rev-vdW-DF2 gives CrNi3Tl2Se4 [P-4m2, #115] a magnetic moment of 0.23 μB/atom.
vdW-DF-cx predicts that O3-type NaCrS2 [R-3m] has a magnetic moment of 0.75 μB/atom.
GGA-PBEsol predicts that MnCl2 [C2/m, #12] has a magnetic moment of 0.00 μB/atom.
PBE+U predicts that VTa2NbS8 [Pmmm] has a magnetic moment of 0.16 μB/atom.
PBE+U predicts that Eu3BiSb5 [P21/m] has a magnetic moment of 2.33 μB/atom.
GGA-PBE gives MoVF6Cl2 [Fm-3m] (remark: not the ground state) a magnetic moment of 0.30 μB/atom.
vdW-DF-cx predicts that MnNbP2 [P-3m1, #164] has a magnetic moment of 0.46 μB/atom.
GGA-PBEsol gives CoPt3Ni2 [C2/m, #12] (+1.5% biaxial strain in the (001) plane, other dimensions held) a magnetic moment of 0.70 μB/atom.
GGA-PBEsol predicts that a two-dimensional crystal of FeCrO4 (+3% uniaxial strain in its plane, at right angles to a shortest lattice vector, other dimensions held) has a magnetic moment of 0.68 μB/atom.
GGA-PBE predicts that RuCu2 [Fm-3m, #225] has a magnetic moment of 0.57 μB/atom.
revPBE predicts that Mn2IrPd [P4/mmm, #123] (on the lattice of Mn2CoPd) has a magnetic moment of 2.08 μB/atom.
LDA predicts that CoCu [Cmmm, #65] (at 10 GPa) has a magnetic moment of 0.72 μB/atom.
WC gives tetragonal Sr3Ru2O7 a magnetic moment of 0.32 μB/atom.
GGA-PBE gives Na7CrP4 [Pmn21, #31] a magnetic moment of 0.08 μB/atom.
PBE+U predicts that Pb2CuTeO6 [I4/m, #87] has a magnetic moment of 0.10 μB/atom.
PBE+U predicts that K2NaVO3 [P42/mnm, #136] has a magnetic moment of 0.00 μB/atom.
LDA predicts that Mn5FeSn2 [Amm2] (-2.4% biaxial strain in the (010) plane) has a magnetic moment of 1.38 μB/atom.
GGA-PBEsol gives MnFe3Pt2Pd2 [Pmmm, #47] (+2.4% uniaxial strain along [100]) a magnetic moment of 1.64 μB/atom.
HSE predicts that MnFe2Al [I4/mmm, #139] has a magnetic moment of 0.00 μB/atom. Experimentally, MnFe2Al (Fm-3m) has a saturation moment per atom of 0.295 μB (spontaneous magnetisation).
HSE gives Cd4Mn2Se3Te3 [Pm] a magnetic moment of 0.83 μB/atom.
r²SCAN gives L12 NiPt3 [Pm-3m] (remark: doubtful) a magnetic moment of 0.45 μB/atom.
GGA-PBEsol predicts that FeCo3 [Cmmm] (-2.4% biaxial strain in the (001) plane) has a magnetic moment of 1.82 μB/atom.
LDA predicts that Rh3Co3Al2 [P-6m2] has a magnetic moment of 0.00 μB/atom.
GGA-PBE gives FeCo9 [P-6m2, #187] (at 6 GPa) a magnetic moment of 1.63 μB/atom.